BS2 [P21/c] was studied in r2SCAN+rVV10, where its isochoric specific heat at 298 K equals 0.714 J/(g K).
tetragonal ZnPd₅P [P4/mmm, tetragonal] was studied in DFT (r2SCAN), where its plasma energy equals 4.7 eV, its root mean square Fermi speed equals 0.66 ×10⁶ m/s, its coupling weighted logarithmic mean phonon energy equals 13 meV, its coupling weighted root mean square phonon energy equals 18 meV, its lambda times mean square phonon energy equals 76 meV² and its phonon energy below which half of lambda lies equals 13 meV.
KGd(CO3)2 [C2/c] was studied in r2SCAN and HSE06, where its electronic permittivity equals 2.63, its ionic permittivity equals 5.17, its refractive index equals 1.62, its birefringence equals 0.124, its reflectance below the gap equals 0.056 and its electronic polarisability equals 11.2 Å³ per formula unit.
Within DFT (r2SCAN), monoclinic ZrPO₄ [Cm, monoclinic] is found to have an isochoric specific heat at 298 K of 0.548 J/(g K).
Holes in LaBiO4 [I41/a] was studied in r2SCAN + SOC, where its Seebeck coefficient at 300 K (doping 1e+18 per cm³) equals 769 μV/K, its Seebeck coefficient at 300 K (doping 1e+19 per cm³) equals 570 μV/K, its Seebeck coefficient at 300 K (doping 1e+20 per cm³) equals 372 μV/K and its Seebeck coefficient at 300 K (doping 1e+21 per cm³) equals 176 μV/K.
Hole carriers in orthorhombic potassium beryllium phosphate [Pna2₁, orthorhombic] was studied in HSE06 + SOC, where its Seebeck coefficient at 900 K (doping 1e+18 per cm³) equals 803 μV/K, its Seebeck coefficient at 900 K (doping 1e+19 per cm³) equals 604 μV/K, its Seebeck coefficient at 900 K (doping 1e+20 per cm³) equals 406 μV/K and its Seebeck coefficient at 900 K (doping 1e+21 per cm³) equals 213 μV/K.
Within DFT (r2SCAN), rhombohedral BiAgY₄S₈ [R3m, rhombohedral] is found to have a powder d of 7.17 pm/V, a largest d with pump and harmonic polarised alike of 10.8 pm/V and a Miller ratio of 0.058 pm/V.
Within DFT (r2SCAN), orthorhombic AlGaO₃ [Pna2₁, orthorhombic] is found to have a mean on site force constant (Ga) of 303 N/m, a mean on site force constant (Al) of 377 N/m and a mean on site force constant (O) of 278 N/m.
N-type carriers in tetragonal MgKSb [P4/nmm, tetragonal] was studied in HSE06 + SOC, where its Seebeck coefficient at 300 K (doping 1e+18 per cm³) equals -375 μV/K, its Seebeck coefficient at 300 K (doping 1e+19 per cm³) equals -188 μV/K, its Seebeck coefficient at 300 K (doping 1e+20 per cm³) equals -66 μV/K and its Seebeck coefficient at 300 K (doping 1e+21 per cm³) equals -45 μV/K.
Within r2SCAN+U, cubic VTiF₆ [Fm3̄m, cubic] (remark: has imaginary modes; without LO-TO splitting) is found to have a highest zone-center phonon of 556 cm-1.
RbBaPO4 [Pnma] was studied in DFT (r2SCAN), where its volume equals 16.2 Å³/atom.
Within DFT (r2SCAN), Cu3Ti-type SnCu₃ is found to have a highest mode slope of 3.9 cm-1/GPa, a highest mode Gruneisen parameter of 2.20, a least Gruneisen parameter of modes from 50 cm-1 of 1.6 and a bulk modulus of 123 GPa. In the lab, it shows a bulk modulus of 113.8 GPa (ultrasonic pulse-echo).